First-principles data

tetragonal PtB in No. 141 (same cell size and shape as NiB) was studied in r²SCAN, where its mean distance to the nearest neighbour equals 1.918 Å and its mean distance from the Pt site to its 7 nearest neighbours equals 2.155 Å. Within PBEsol, BeO in P42/mnm (+1.2% biaxial strain in the (001) plane) is found to have a volume of 7.3 Å³/atom. Measurements on unstrained BeO (P42/mnm) find a volume of 6.97 Å³/atom (diffraction). Within vdW-DF-C09, PbCO2Cl in C2/m (+2% biaxial strain in the (010) plane, other dimensions held) is found to have an energy relative to the unstrained cell of 4.779 meV/atom and a mean in-plane stress, positive in tension of 2.184 GPa. Within MGGAC, trigonal Ba2SrAs2 in No. 164 (biaxial ε∥ = -1.5%, (0001) plane) is found to have a calculated band gap of 1.08 eV. tetragonal W2IrRh in No. 123 was studied in r²SCAN, where its lattice constant a equals 2.752 Å, its lattice constant c equals 7.802 Å, its density equals 18.63 g/cm³ and its mean distance to the nearest neighbour equals 2.752 Å. Within HSE06, orthorhombic MgHgZnS3 in No. 25 is found to have a calculated band gap of 2.12 eV. Within r²SCAN, AlB2-type ScB2 (biaxial ε∥ = -1.6%, (0001) plane) (remark: without LO-TO splitting) is found to have a top optical phonon of 816 cm-1. 3R-MoSe2 was studied in r2SCAN+D3(BJ), where its volume equals 20.5 Å³/atom. MnLi5 in Cmmm (on the lattice of MnPt5) was studied in MS-B86bl, where its density of states within about 0.2 eV of the Fermi level equals 0.523 states/eV per atom, its spin polarisation near the Fermi level equals -24.91 % and its largest spin moment on one atom equals 4.137 μB. Within PBEsol, hexagonal Hf2GaN in No. 194 is found to have a density of states within about 0.2 eV of the Fermi level of 0.296 states/eV per atom, a shear modulus (Hill average) of 106.6 GPa, a Young's modulus (Hill average) of 264.8 GPa, an elastic constant C11 of 308.7 GPa, an elastic constant C12 of 94.70 GPa and an elastic constant C13 of 115.4 GPa. ScNi5 in F-43m was studied in PET-OMat-S (machine-learned potential), where its volume equals 12.4 Å³/atom. Experimentally, ScNi5 (P6/mmm) has a volume of 12.34 Å³/atom (diffraction). Within r2SCAN+D3(BJ)-ATM, BeAg2SnTe4 in I-42m (+1.5% shear strain between [100] and [001]) is found to have a density of states within about 0.2 eV of the Fermi level of 0.087 states/eV per atom, an energy relative to the unstrained cell of 0.456 meV/atom and a shear stress of 0.330 GPa.